We ran DFT (PBEsol) on CsCl-type CuPd (remark: doubtful) and found that its mean density of states in a window of roughly ±0.2 eV centred on EF is 0.705 states/eV per atom.

When Al2Mg3S6 (space group R3, No. 146) is calculated with SevenNet-l3i5 (machine-learned potential), the cell volume per atom is 23.6 Å³ per atom.

When HfSi3O8 (space group P2/m, No. 10) (in the GeSi3O8 lattice) is calculated with DFT (r2SCAN), the ⟨dNN⟩ is 1.756 Å and the average of the 6 shortest interatomic distances from the Hf site is 1.981 Å.

We ran r2SCAN+rVV10 on Sn2Cu5Ag (space group Pm, No. 6) (uniaxially strained by +2.4% along [001]) and found that its mean density of states in a window of roughly ±0.2 eV centred on EF is 0.235 states/eV per atom.

When Ti2Hf2CN3 (space group Cm, No. 8) is calculated with DFT (PBEsol), the mean density of states in a window of roughly ±0.2 eV centred on EF is 0.356 states/eV per atom.

When Ni4Pt2FeMn (space group Pmmm, No. 47) is calculated with DFT (PBEsol), the net spin moment is 1.19 Bohr magnetons per atom.

We ran DFT (PBE) on In3Ga4AlAs8 (space group Pm) (+1% biaxial strain in the (001) plane) and found that its cell volume per atom is 26.2 Å³ per atom.

When cubic perovskite TiBaO3 (uniaxially strained by +2% along [111]) is calculated with GW (G0W0 from PBE), the calculated band-gap energy is 2.82 eV. Measurements on unstrained TiBaO3 (Pm-3m) find a band gap of 3.41 eV (thermal gap from high-temperature equilibrium conductivity (above 600 C), conductivity minimum vs PO2).

When ordered Si0.5Ge0.5 (space group P21, No. 4) is calculated with DFT (PBEsol), the compression modulus is 69 GPa.

When VTiZr2C4 (space group Pmmm, No. 47) (under uniaxial strain of +3% in the [100] direction, other dimensions fixed) is calculated with DFT (PBE), the ⟨dNN⟩ is 2.240 Å, the minimum first-shell coordination distance d_min of C is 2.239 Å and the distance from C to its farthest first-shell neighbor is 2.323 Å.

We ran Buckingham (force field) on TiO2 (space group P3221, No. 154) ((11-20) biaxial strain, ε = +1.2%) and found that its cell volume per atom is 21.5 Å³ per atom. As measured, unstrained TiO2 (P42/mnm) has a volume of 10.40 Å³/atom (diffraction).

We ran PW91 on SrRuO3 (space group I4/mcm) (+2.25% biaxial strain in the (001) plane) and found that its net spin moment is 0.16 Bohr magnetons per atom. Measurements on unstrained SrRuO3 (GdFeO3-type orthorhombic perovskite, Pnma) find a saturation moment per atom of 0.32 μB (approximate).